Simulation summary

- LaCoN3 in P21/c: r²SCAN heat of formation -0.47 eV/atom
- CaTeO3 in P21: r²SCAN heat of formation -2.12 eV/atom [lab value: CaTeO3 (phase not stated): formation enthalpy -1123 kJ/mol]
- Ag2ZnSiTeS3 in Cm: r²SCAN heat of formation -0.47 eV/atom
- CsSb2F7 in C2/c: r²SCAN heat of formation -2.66 eV/atom
- La4PdCu3 in Pmm2: r²SCAN heat of formation -0.32 eV/atom
- TaNb2Mo2 in I4/mmm: r²SCAN heat of formation -0.15 eV/atom
- Pd5AgTe in P4/mmm: r²SCAN heat of formation -0.19 eV/atom
- C54-TiSi2: r²SCAN heat of formation -0.52 eV/atom [lab value: formation enthalpy -171 kJ/mol (solute-solvent drop calorimetry)]
- Ba6Ti7Ta9O42 in Cm: r²SCAN heat of formation -3.32 eV/atom
- HoPt7Sb2 in I4/mmm: r²SCAN heat of formation -0.66 eV/atom
- Co7Al3 in P4/mmm: r²SCAN heat of formation -0.29 eV/atom
- Li2Ni3AlO6 in C2: r²SCAN+U heat of formation -1.92 eV/atom
- ScNi2In2 in P-3m1: r²SCAN+rVV10 heat of formation -0.41 eV/atom
- Ca4Ni2RuC5 in C2/m: r²SCAN heat of formation -0.20 eV/atom
- ErBO3 in C2/c: r²SCANh heat of formation -3.46 eV/atom
- ScSbS3 in P21/m: r²SCAN+rVV10 heat of formation -1.22 eV/atom
- RbZn4P3 in P4/mmm: r²SCAN+rVV10 heat of formation -0.40 eV/atom
- CdHfN2 in P3m1: r²SCAN heat of formation -0.97 eV/atom
- AgV2O6 in P-1: r²SCAN heat of formation -1.99 eV/atom
- Tl2VF4 in I4/mmm: r²SCAN heat of formation -2.41 eV/atom
- Ba3Mn2O8 in R-3m: r²SCAN heat of formation -2.56 eV/atom
- AuTl2Bi in Cmcm: r²SCAN+rVV10 heat of formation 0.03 eV/atom
- CuPtF6 in P-1: r²SCAN+U heat of formation -1.68 eV/atom
- Mn7(PO4)6 in P-1: r²SCAN+U heat of formation -2.37 eV/atom